First-principles data

Experiment gives ZnGeN2 (Pna21) a = 6.44, b = 5.467, c = 5.191 Å (ordered orthorhombic, wurtzite-derived, Pna21 setting, x-ray diffraction, on the paper's own axes). With PBE, we obtain for orthorhombic ZnGeN2 (space group Pna21) a unit-cell parameter a of 5.511 Å, a lattice constant b of 6.496 Å, a cell parameter along the c axis of 5.249 Å, a theoretical density of 5.869 g/cc and an avg. NN distance r$_{NN}$ of 1.919 Å.

With TPSS, we obtain for ScTaO4 (space group Pc) (remark: doubtful: it includes the strain energy of another functional's geometry) an enthalpy of formation of -3.2 eV atom⁻¹.

Calculations on MoZrN$_{2}$ (space group P$\bar{6}$m2, #187) with PBEsol yield an enthalpy of formation of -1.0 eV atom⁻¹.

Experiment gives FeCr2S4 (spinel, Fd-3m) at ambient pressure a saturation moment per atom of 0.214 μB. With LAK, we obtain for spinel iron chromium sulfide (space group Fd$\bar{3}$m, #227) (pressure: 10 GPa) a net magnetic moment μ of 0.3 μ_B/atom.

Calculations on LiCd (space group Pm$\bar{3}$m, #221) with RPBE yield a density of states within about 0.2 eV of the Fermi energy of 0.304 states/eV per atom.

Calculations on MgSc2GeO6 (space group P21/c) with r²SCAN+D3(BJ) yield an orientationally averaged effective hole mass (harmonic average) of 1.298 m_e.

Calculations on As$_{2}$RuFeO$_{6}$ (space group R3m, #160) with PBEsol (remark: doubtful) yield a theoretical density of 5.190 g/cc, an avg. NN distance r$_{NN}$ of 1.866 Å, a unit-cell parameter a of 5.522 Å, a cell parameter along the c axis of 14.64 Å and a mean bond length between the As site and its 6 nearest neighbours of 2.388 Å.

Calculations on TaNbVN$_{3}$ (space group P3m1, #156) ((0001) in-plane biaxial strain of +3.6%) with PW91 (remark: doubtful) yield a density of states within about 0.2 eV of the Fermi energy of 0.173 states/eV per atom.

Calculations on KNaTa$_{2}$O$_{6}$ (space group P4/mmm, #123) with r2SCAN yield a C33 of 472.1 GPa and a C44 of 90.11 GPa.

With PBE+D3(BJ), we obtain for LiSbNF (space group R3m, #160) an enthalpy of formation of -1.1 eV atom⁻¹.

Calculations on B2 PdMn (space group Pm-3m) with PBEsol (remark: not the ground state) yield a net magnetic moment μ of 2.2 μ_B/atom.

Experiment gives MgTiO3 (R-3) a highest zone-centre phonon of 714 cm⁻¹ (powder, 293 K, Raman spectroscopy). Calculations on MgTiO3 (space group R3m) with PBEsol+U (remark: without LO-TO splitting) yield a highest Γ-point phonon frequency of 704 cm^-1.

Calculations on HfReSe$_{4}$ (space group P2/m, #10) (pressure: 4 GPa) with PBE yield a density of states within about 0.2 eV of the Fermi energy of 0.472 states/eV per atom.

Calculations on Ta$_{3}$NbO$_{10}$ (space group Amm2, #38) (pressure: 1.5 GPa) with PBE0@PBE yield a calculated direct gap E$_{g}$,dir of 5.515 eV.

Calculations on SrHF (strontium hydride fluoride) (space group F$\bar{4}$3m, #216) with PBE yield a calculated bandgap energy of 4.6 eV.

With MACE-MPA-0 (machine-learned potential), we obtain for TaVNb$_{2}$O$_{10}$ (space group P1, #1) an atomic volume of 14 Å³/atom.

Calculations on NbW$_{2}$Mo$_{3}$ (space group Cmm2, #35) ((010) in-plane biaxial strain of +1.5%) with PBE yield an atomic volume of 17 Å³/atom.

With PBEsol, we obtain for GeSSe (space group C2) (C2 order) an orientationally averaged effective hole mass (harmonic average) of 0.525 m_e and a total energy with respect to the I212121-ordered phase of 1.522 meV/atom.

With PBE, we obtain for Au$_{5}$Al (space group R32, #155) an enthalpy of formation of -0.1 eV atom⁻¹.

Calculations on YGa$_{2}$Al$_{3}$N$_{6}$ (space group Cm, #8) with PBE yield an atomic volume of 12 Å³/atom.

With PBE, we obtain for VMoSe$_{5}$ (space group I4mm, #107) an enthalpy of formation of 0.0 eV atom⁻¹.

In experiments on Al0.75Ga0.25N (alloy, wurtzite, P63mc), the band gap is 5.25 eV (film, 300 K, deep-UV photoluminescence). With HSE06@PBE, we obtain for GaAl$_{3}$N$_{4}$ (space group Cm, #8) ((001) biaxial strain, ε$_{∥}$ = -1.5%, ε$_{⊥}$ = 0) a calculated bandgap energy of 5.1 eV.

Calculations on a 2D slab of Bi$_{2}$Te$_{3}$ (bismuth(III) telluride) with HSE03 yield an ionization potential of 5.6 eV.

When CuCl (F-43m) is measured, a = 5.406 Å (γ, cubic, 298 K) and the density is 4.14 g/cm³ (nantokite, measured specific gravity). With PBE, we obtain for zinc-blende cuprous chloride (space group F$\bar{4}$3m, #216) a unit-cell parameter a of 5.426 Å, a theoretical density of 4.116 g/cc, an avg. NN distance r$_{NN}$ of 2.350 Å, a shortest Cu nearest-neighbour distance of 2.350 Å and a longest center-to-vertex distance in the Cu coordination polyhedron of 2.350 Å.

With PBEsol, we obtain for HfMoO5 (space group C2/m) (-2.4% uniaxial strain along [100]) a calculated direct gap E$_{g}$,dir of 2.019 eV.

Calculations on M-type lutetium tantalate (space group C2/c, #15) ((010) in-plane biaxial strain of -1.5%) with CHGNet 0.3.0 (machine-learned potential) yield an E$_{strain}$ of 5.611 meV/atom and a mean in-plane stress (negative in compression) of -5.121 GPa.

With PET-OMat-S (machine-learned potential), we obtain for TiNbNi$_{3}$Al$_{3}$ (space group R3m, #160) an enthalpy of formation of -0.4 eV atom⁻¹.

Calculations on YSc$_{4}$InN$_{6}$ (space group Cm, #8) (under +2.4% shear between [010] and [001]) with PBEsol yield an avg. NN distance r$_{NN}$ of 2.228 Å, a shortest Sc nearest-neighbour distance of 2.176 Å and a longest center-to-vertex distance in the Sc coordination polyhedron of 2.353 Å.

With r2SCAN, we obtain for Ir$_{2}$Ni$_{6}$TiSi$_{3}$ (space group Pm, #6) a calculated bandgap energy of 0.0 eV.

Calculations on Hf$_{2}$NbO$_{6}$ (space group P$\bar{3}$m1, #164) ((0001) in-plane biaxial strain of -1.5%) with PBEsol yield a density of states within about 0.2 eV of the Fermi energy of 0.614 states/eV per atom, an E$_{strain}$ of 4.214 meV/atom and a mean in-plane stress (negative in compression) of -4.669 GPa.

When YAlO3 (Pnma) is measured, the bulk modulus is 192 GPa (isothermal equation of state from diffraction to 8.8 GPa). Calculations on cubic perovskite yttrium orthoaluminate with PBEsol yield a bulk modulus B$_{0}$ of 215 GPa.

In the lab, BaF2 (Fm-3m) shows a smallest direct gap of 11.0 eV (far-UV reflectance). With HSE06@PBE, we obtain for cubic barium fluoride (space group Fm$\bar{3}$m, #225) a calculated direct gap E$_{g}$,dir of 8.732 eV.